Computed values

Sc₃GeN₂ [P6₃/mmc], at 6 GPa by GGA-PBEsol => volume 13.2 Å³ per atom
CeNi [Cmcm], +0.5% uniaxial strain along [010] by r²SCAN => volume 20.1 Å³ per atom
RuCoNi₂Si₈ [R3̄m], -3% uniaxial strain along [1-100] by MACE-MPA-0 (machine-learned potential) => volume 13.6 Å³ per atom
Cr₂Ir₂C [R3̄m] by r²SCAN => volume 11.4 Å³ per atom
ordered Mg₀.₆Cd₀.₂Hg₀.₂Se₀.₂Te₀.₈ [Cm] by GGA-PBEsol => volume 32.3 Å³ per atom
ordered Zn₀.₂Hg₀.₈S₀.₈Se₀.₂ [P1] by GGA-PBEsol (remark: doubtful: two programs disagree under PBEsol) => volume 24.8 Å³ per atom
Hg₇S₂Te₅ [R3m], at 1 GPa by BEEF-vdW => volume 34.2 Å³ per atom
CsCNS [Pbcm] by CHGNet 0.3.0 (machine-learned potential) => volume 28.4 Å³ per atom [experimental value: CsCNS (Pnma): volume = 26.31 Å³/atom (diffraction)]